amorphous In-Ga-Zn oxide (In:Ga:Zn = 3:2:1), Zn atom (bonded to 4 O; 3.52 Å from the defect) at an O vacancy holding one H (charge -1; as H on metal; the missing O was bonded to 3 In and 1 Ga; nearest metals Ga at 2.0 Å, In at 2.3 Å, In at 2.3 Å, In at 2.8 Å and Zn at 3.5 Å) by r2SCAN meta-GGA (remark: such values missed their lab check; a learned potential made the glass; it may ionize in a larger cell; metals trap two of the electrons, and in HSE06 such forms are almost never as stable as charge +1; includes a lasting rearrangement of the glass; the sign means little, as η is near 1) => quadrupole coupling C_Q of ⁶⁷Zn 19.8 MHz, field-gradient asymmetry η 0.91
the reaction Al(CH3)2Cl* → Al(CH3)Cl* + CH3* on Al-terminated θ-CuAl2(001) by rev-vdW-DF2 (remark: this method puts whole depositions too far uphill) => reaction energy (each species adsorbed separately) -0.08 eV
MoH(O)Cl2···Al(CH3)2Cl product complex formed by gas-phase ligand exchange between MoOCl3 and AlH(CH3)2, doublet by ωB97X-D3(BJ) => Mo-Cl distance (bond that the reaction breaks) 2.48 Å, Mo-Cl Mayer bond order (bond that the reaction breaks) 0.59, Al-H distance (bond that the reaction breaks) 4.46 Å, Al-H Mayer bond order (bond that the reaction breaks) 0.00, Mo-H distance (bond that the reaction forms) 1.68 Å, Mo-H Mayer bond order (bond that the reaction forms) 0.93
amorphous In-Ga-Zn oxide (In:Ga:Zn = 10:1:1), O atom (bonded to 2 In and 1 Ga; 2.96 Å from the defect) at interstitial H (charge -1; as H on metal; nearest metals In at 1.8 Å, In at 1.8 Å, In at 3.2 Å, In at 3.3 Å and In at 3.5 Å) by HSE06 on r²SCAN geometries (remark: such values missed their lab check; a learned potential made the glass; usually not the lowest form at this charge; includes a lasting rearrangement of the glass) => quadrupole coupling C_Q of ¹⁷O 4.44 MHz
pristine Cu(111), reaction [C6H5S]* + RuO4 → [C6H5S]ORuO3* at a full inhibitor layer of benzenethiol (bound by PhSH → C6H5S* + ½ H2; 5.4 per nm²), less one molecule per cell,, 1.48 nm² cell by r²SCAN+rVV10 => reacting S-O distance at the transition state 2.23 Å, reacting Ru-O distance at the transition state 1.82 Å
hydroxylated α-Al2O3(0001), with 15.3 bridging OH per nm², Al atom (in C4H10AlO; bonded to O and C, and to 2 O of the surface) of the adsorbed product of the step O-H* + AlMe2(OiPr) → O-AlMe(OiPr)* + CH4, coverage 0.73 per nm² by PBEsol ΔSCF on r²SCAN+rVV10 geometries (remark: not checked against measurements; the product may have lower forms) => core-level Al 2p3/2 binding-energy shift (relative to Al bonded to O and 2 C in gaseous AlMe2(OiPr)) -2.12 eV
the reaction MoCp2Cl2* + Al(CH3)3* → MoCp2Cl* + Al(CH3)3Cl* on Mo(110) by rev-vdW-DF2 (remark: this method missed its lab check; the barrier may be far too high, as the path may not begin at the reactant's lowest pose; DFT didn't follow the whole path) => activation barrier from the separately adsorbed reactants 1.04 eV
tetragonal Rh2Si2Y (space group I4/mmm) by r²SCAN+SOC (remark: not checked against measurements) => squared Drude plasma energy (along a) 13.4 eV², squared Drude plasma energy (along c) 28.0 eV²
Ca-doped m-ZrO2 (P21/c), 6.25 cat% Ca, with 3.12% compensating O vacancies, clamped to the polar phase's (111) plane at +2% biaxial strain, in its own lowest orientation, one quasi-random Zr30Ca2O62 cell by r²SCAN+rVV10 (remark: not checked against measurements) => mean static permittivity (at fixed strain) 20.9, static permittivity normal to the film (at fixed strain, with its long axis at about 55° to the film's normal, its twofold axis at about 55° to the film's normal and the normal within its obtuse angle) 21.2, mean optical permittivity 4.89, lowest principal static permittivity (at fixed strain) 18.5, middle principal static permittivity (at fixed strain) 21.7, highest principal static permittivity (at fixed strain) 22.6
CH3CHCH(ads) on CoSi2(110) with Co/Si termination by rev-vdW-DF2 (remark: this method missed its lab check) => formation energy (against CH4(g) and H2(g)) 1.91 eV
amorphous In-Ga-Zn-O (In:Ga:Zn = 3:1:2), O atom (bonded to 2 In and 1 Zn; to 3 In and 1 Zn without the defect; 2.74 Å from the defect) at interstitial H (charge +1; as a hydroxyl; nearest metals Zn at 2.5 Å, Ga at 2.5 Å, In at 2.6 Å, In at 2.8 Å and In at 2.9 Å) by r2SCAN meta-GGA (remark: such values missed their lab check; a learned potential made the glass) => quadrupole coupling C_Q of ¹⁷O 5.54 MHz, field-gradient asymmetry η 0.44
gaseous Ga(C5Me5)Me, name: methyl(pentamethylcyclopentadienyl)gallium by ωB97M-V//ωB97X-D3(BJ) => C 2p share of the orbital emptied by vertical ionization 37 %, Ga 4s share of the orbital emptied by vertical ionization 33 %, Ga 4p share of the orbital emptied by vertical ionization 19 %, C 2s share of the orbital emptied by vertical ionization 4 %, root-mean-square radius of the orbital emptied by vertical ionization 2.2 Å
amorphous Ga-Zn-O with Ga:Zn = 2:1, O atom (neighbours Ga at 1.83 Å (which has 4 O), Ga at 1.86 Å (3 O), Zn at 2.07 Å (4 O); 2.73 Å from the defect) at an O vacancy (charge +1; the missing O was bonded to 3 Ga; nearest metals Ga at 1.6 Å, Ga at 1.9 Å, Ga at 2.2 Å, Zn at 3.4 Å and Ga at 3.5 Å) by LAK on r²SCAN geometries (remark: not checked against measurements; a learned potential made the glass; this form is never the stable one in HSE06) => isotropic ¹⁷O hyperfine coupling -34.5 MHz, principal ¹⁷O hyperfine value (smallest in size) -23.5 MHz, principal ¹⁷O hyperfine value (middle in size) -23.7 MHz, principal ¹⁷O hyperfine value (largest in size) -56.3 MHz
dissociative ionization of gas-phase CoF2 by electron impact to give CoF⁺ + F + 2e⁻ by PBE0-D3(BJ)//ωB97X-D3(BJ) (remark: not checked against measurements) => thermochemical threshold energy at 0 K 13.92 eV
gas-phase dissociative electron attachment e⁻ + nBuOH → CH2CH2OH⁻ + C2H5, parent molecule: 1-butanol by CCSD(T)//ωB97X-D3(BJ) (remark: not checked against measurements) => thermochemical threshold energy at 0 K 3.10 eV
otherwise hydrogen-covered silicon (110) surface, reaction I* + H* → HI(g) (recombinative desorption) at two top atoms that surface each other across a trough (Si-I and Ge-H), 1.25 nm² cell by RPBE//r²SCAN+rVV10 (remark: r2SCAN+rVV10 missed its lab check on barriers; no saddle was found) => activation barrier 2.24 eV
MoF2* → MoF* + F* on the Mo/N-terminated β-Mo2N(001) surface by harmonic transition-state theory on rev-vdW-DF2 (remark: this method missed its lab check on barriers) => log10 of the forward rate constant in s⁻¹ (200 °C) 6.5, log10 of the forward rate constant in s⁻¹ (300 °C) 7.8, log10 of the forward rate constant in s⁻¹ (400 °C) 8.7, log10 of the backward rate constant in s⁻¹ (300 °C, per site at unit coverages) 8.7
the aqueous cleavage of the Ge-O bond of GeH2(GeH3)-OH (a cluster model of germanium) by HF with H3O⁺, 3 further explicit waters, etchant at 1 mol/L, its parts already together, associative path by LC-ωPBE-D3(BJ)/SMD//B3LYP-D4 (remark: this method missed its lab check) => Gibbs energy of the reactant complex relative to the separated reactants (25 °C) 16.5 kJ/mol, Gibbs energy of the intermediate relative to the separated reactants (adduct, 25 °C) 9.5 kJ/mol, Gibbs energy of the product complex relative to the separated reactants (25 °C) 0.7 kJ/mol
zinc-blende InP (space group F-43m), W on In's site, charge +1, 2 unpaired electrons by r2SCAN meta-GGA => distance from W to P (the 4 nearest P) 2.37 Å, stretching force constant between W and P (the 4 nearest P) 9.5 eV/Å²
an adlayer of atomic F on Al/Co-terminated CoAl(110), 0.91 nm² cell by RPBE//rev-vdW-DF2 (remark: not checked against measurements; the surface itself rearranges; may include the slab's own magnetism; the program warned about an electronic state) => mean formation energy per adsorbate (13.2 per nm², against F2(g)) -3.26 eV
product complex of the gas-phase reaction Si(CH3)3(N(CH3)2) + HOSiH2OSiH2OH → Si(CH3)3(OSiH2OSiH2OH) + HN(CH3)2, singlet; path: proton relay through the neighboring OH; second reactant: a molecular model of a pair of neighbouring silanols; surface modeled: silica by ωB97X-D3(BJ) => Si-O distance (bond that the reaction forms) 1.67 Å, Si-O Mayer bond order (bond that the reaction forms) 1.00, H-N distance (bond that the reaction forms) 1.02 Å, H-N Mayer bond order (bond that the reaction forms) 0.95, H-O distance (bond that the reaction forms) 1.00 Å, H-O Mayer bond order (bond that the reaction forms) 0.85
ScGe (space group Cmcm) by DFT (PBEsol) => lattice constant a 3.977 Å, lattice constant b 10.0007 Å, lattice constant c 3.7367 Å; vs experimental value: a = 4.007, b = 10.06, c = 3.762 Å (powder, diffraction, on the paper's own axes)
gas-phase reaction SiH3(NiPr2) + HF → SiH3F + HNiPr2 by transition-state theory on ωB97M(2)//PBE0-D3(BJ) (remark: not checked against measurements; the barrier from the reactants' complex may be much higher) => log10 of the rate per molecule in s⁻¹ under 100 Pa of the co-reactant (200 °C) 0.5, log10 of the rate per molecule in s⁻¹ under 100 Pa of the co-reactant (300 °C) 0.8, log10 of the rate per molecule in s⁻¹ under 100 Pa of the co-reactant (400 °C) 0.9
free-standing Hf0.5Zr0.5O2 slab (parent phase: polar orthorhombic Pca21, orientation: (010), cation layers: 6), polar axis c, Hf and Zr in alternate planes, at +3% biaxial strain, bare by HSE06 on r²SCAN+rVV10 geometries (remark: not checked against measurements) => surface energy (mean of both faces, relative to the equally strained crystal) 1.7 J/m2, energy relative to the bulk monoclinic (P21/c) phase without strain 628.5 meV per cation, energy of the equally strained crystal that it was cut from relative to the bulk monoclinic (P21/c) phase without strain 132.9 meV per cation, magnitude of the difference between its faces' vacuum levels 0.00 eV